compound  symmetry  system  experiment  theory  remark  result
Zr3Hf3Ge2Si  P-62m  -  -  DFT-HSE06  -  density of states within about 0.4 eV of the Fermi level 0.397 states/eV per atom
AlN  F-43m  +0.75% uniaxial strain along [111]  AlN (F-43m): highest zone-centre phonon 646 cm⁻¹ (film, infrared spectroscopic ellipsometry)  DFT-r2SCAN  without LO-TO splitting  highest zone-center phonon 665 cm⁻¹
PbSn2ZnS4  Cm  -  -  DFT-HSE06  -  transverse speed of sound in a polycrystal 1.680 km/s; elastic Debye temperature 188.3 K
BaMgTe2  Cmcm  -  -  GW (G₀W₀@PBEsol)  -  calculated band gap 2.33 eV
ordered Sc0.8Al0.2N  I4/m, No. 87  -  -  PET-OMAD-S (machine-learned potential)  -  shear modulus (Hill average) 158.1 GPa; Young's modulus (Hill average) 378.9 GPa; elastic constant C11 413.7 GPa; elastic constant C12 113.3 GPa; elastic constant C13 106.5 GPa; elastic constant C33 400.8 GPa
ScCu3Ga2O6  P-3m1, No. 164  on the lattice of ScCu3In2O6  -  HISS  -  calculated smallest direct gap 3.521 eV
B19 MoIr  Pmma  +1% biaxial strain in the (001) plane  unstrained MoIr (Pmma): volume 14.64 Å³/atom (diffraction)  DFT-PBEsol  -  volume 14.7 Å³ per atom
HgZn3Te4  Amm2  -  -  DFT (LDA)  -  calculated smallest direct gap 0.588 eV
RbSe3Br  R3m, No. 160  -  -  DFT (LDA)  -  volume 32.5 Å³ per atom
K2AgI2Br  Immm, No. 71  on the lattice of K2NaI2Br  -  DFT-r2SCAN  -  mean distance to the nearest neighbour 3.172 Å; mean distance from the Ag site to its 6 nearest neighbours 3.218 Å
PbO2  I41/amd, No. 141  -  -  DFT-PBEsol  -  density of states within about 0.4 eV of the Fermi level 0.784 states/eV per atom
Na2Ag2Cl3Br  P4/mmm, No. 123  -  -  DFT-PBEsol  -  bulk modulus 38 GPa
Li2TlSbBr6  R-3  -  -  DFT-PBEsol  -  calculated band gap 2.26 eV
LuAg2In  I4/mmm, No. 139  -  -  LDA (VWN)  -  density of states within about 0.4 eV of the Fermi level 0.344 states/eV per atom
Cd2SiTe4  I-42m, No. 121  -  -  DFT-PBEsol  -  calculated band gap 1.50 eV
GdAgO  P4/nmm  -  -  HISS  -  bulk modulus 67 GPa
TiW3  Cmcm, No. 63  -  -  PBEsol+DMFT  -  largest lasting moment of a d shell in the paramagnet 0.092 μB; largest instantaneous moment of a d shell 1.588 μB; mass enhancement of the quasiparticles 1.041
BaAuCuGe2  I-4m2, No. 119  -  -  DFT-HSE06  -  density of states within about 0.2 eV of the Fermi level 0.314 states/eV per atom
In4GaPAs4  R3m, No. 160  +3% biaxial strain in the (0001) plane  -  PET-OMat-S (machine-learned potential)  -  volume 29.1 Å³ per atom
ZrCuAg2  I4/mmm, No. 139  -  -  MS2  -  density of states within about 0.2 eV of the Fermi level 0.619 states/eV per atom; mean Fermi velocity 3.864 10⁵ m/s
MgZn3Se3Te  P3m1, No. 156  +1% biaxial strain in the (11-20) plane, other dimensions held  -  DFT-HSE06  -  mean distance to the nearest neighbour 2.526 Å; shortest distance from Se to its first shell of neighbours 2.488 Å; longest distance from Se to its first shell of neighbours 2.614 Å
LiBeAs  P-6m2, No. 187  -  -  DFT-r2SCAN  -  formation energy 0.21 eV per atom
Al2Se2Te  I41md, No. 109  -  -  DFT-PBEsol  -  calculated band gap 2.36 eV
AuAgCl6  R-3, No. 148  -  -  DFT-HSE06  -  calculated smallest direct gap 1.584 eV